First-principles data

Within SevenNet-l3i5 (machine-learned potential), orthorhombic Co2Si is found to have a cell volume per atom of 10.7 Å³/atom. In experiments on Co2Si (Pnma), the volume is 10.89 Å³/atom (diffraction).
Within rev-vdW-DF2, Pt3GeO4 (space group Cm, monoclinic) is found to have a cell volume per atom of 13.4 Å³/atom.
MgZn2S3 (space group Cm, monoclinic) (Cm order) was studied in LDA, where its cell volume per atom equals 19.7 Å³/atom.
Within LDA, Ta2Nb3N5 (space group R-3m, rhombohedral) is found to have a cell volume per atom of 10.4 Å³/atom.
SiGeC2 (space group P-6m2, hexagonal) (-2.25% biaxial strain in the (10-10) plane) was studied in GFN1-xTB (tight binding), where its cell volume per atom equals 17.6 Å³/atom.
CdO (space group P4/nmm, tetragonal) was studied in PBEsol+D3(BJ), where its cell volume per atom equals 12.5 Å³/atom. Experimentally, CdO (Fm-3m) has a volume of 12.95 Å³/atom (diffraction).
orthorhombic PtSi (space group Pnma, orthorhombic) was studied in PBE, where its cell volume per atom equals 15.4 Å³/atom. In experiments on it, the volume is 14.95 Å³/atom (diffraction).
Within PBEsol, RuWCN (space group Pmm2, orthorhombic) is found to have a cell volume per atom of 10.0 Å³/atom.
Within PBE, Pb4SnSe5 (space group I4/mmm, tetragonal) is found to have a cell volume per atom of 29.6 Å³/atom.
Within MACE-MPA-0 (machine-learned potential), BaSrNb2O6 (space group Fm-3m, cubic) (-1.5% biaxial strain in the (001) plane) is found to have a cell volume per atom of 13.6 Å³/atom.
Within PBE, Mn3PtCu2Al6 (space group P2/m) (at 4.5 GPa) is found to have a cell volume per atom of 13.1 Å³/atom.
Within PET-MAD-S 1.6 (machine-learned potential), Ge5Si3 (space group Cm, monoclinic) is found to have a cell volume per atom of 21.7 Å³/atom.
Within SevenNet-l3i5 (machine-learned potential), NaAgCl2 (space group P4/mmm, tetragonal) (+1.6% biaxial strain in the (110) plane) is found to have a cell volume per atom of 22.8 Å³/atom.
Sc4Al3N7 (space group R-3m, rhombohedral) (+2% biaxial strain in the (0001) plane) was studied in MACE-MPA-0+D3(BJ) (machine-learned potential), where its cell volume per atom equals 10.3 Å³/atom.
SnGeSi6 (space group Pm) (-0.75% uniaxial strain along [010]) was studied in PET-MAD-S 1.6 (machine-learned potential), where its cell volume per atom equals 22.0 Å³/atom.
Fe2WMoO8 (space group P2) was studied in PBE, where its cell volume per atom equals 11.1 Å³/atom.
Within PET-OMat-S (machine-learned potential), Pd2In7Sn3 (space group P3m1, trigonal) is found to have a cell volume per atom of 26.3 Å³/atom.
SnO (space group Fm-3m) was studied in PET-OMat-S (machine-learned potential), where its cell volume per atom equals 16.8 Å³/atom. Measurements on SnO (P4/nmm) find a volume of 18.13 Å³/atom (296 K, diffraction).
C15 ScAl2 (space group Fd-3m) was studied in PET-MAD-S 1.6 (machine-learned potential), where its cell volume per atom equals 17.8 Å³/atom.
Zn6SnPbO2 (space group Fm-3m, cubic) was studied in PBE, where its cell volume per atom equals 16.8 Å³/atom.
KPrH2 (space group P-3m1) (at 1.5 GPa) was studied in PBEsol, where its cell volume per atom equals 16.5 Å³/atom.
Pb3Ge5 (space group Cm) was studied in PBE, where its cell volume per atom equals 30.8 Å³/atom.
Within PET-OMat-S (machine-learned potential), ReCoGe2 (space group P21, monoclinic) is found to have a cell volume per atom of 14.1 Å³/atom.
Bi2TiAlO6 (space group P4/mmm, tetragonal) was studied in PET-OMAD-S (machine-learned potential), where its cell volume per atom equals 11.4 Å³/atom.